First-principles data

[PBE] VMo3Co4Si4 (P-43m): heat of formation = -0.28 eV/atom
[PET-OMat-S (machine-learned potential)] BeTa₃Ga (Cmmm): heat of formation = -0.23 eV/atom
[r²SCAN] wurtzite boron monophosphide (remark: doubtful: it includes the strain energy of another functional's geometry): heat of formation = -0.48 eV/atom [lab value: BP (F-43m): formation enthalpy -115 kJ/mol (give or take 0.024, from β-rhombohedral boron and white phosphorus, at 298 K, by fluorine combustion calorimetry)]
[LDA] Sn₂Si₃C₂Ge₃ (R3m) (remark: doubtful: it includes the strain energy of another functional's geometry): heat of formation = 0.49 eV/atom
[r²SCAN] In₃GaTe₃Se (Immm): heat of formation = -0.37 eV/atom
[r2SCAN+D3(BJ)-ATM] In₈TeSeS₆ (Cm) (remark: doubtful: it includes the strain energy of another functional's geometry): heat of formation = -0.67 eV/atom
[PBEsol] SnPtS2TeSe, sheet: heat of formation = -0.31 eV/atom
[PBE+D3(BJ)] B1 zinc monoxide: heat of formation = -1.33 eV/atom [lab value: ZnO (wurtzite, P63mc): formation enthalpy -83.17 kcal/mol]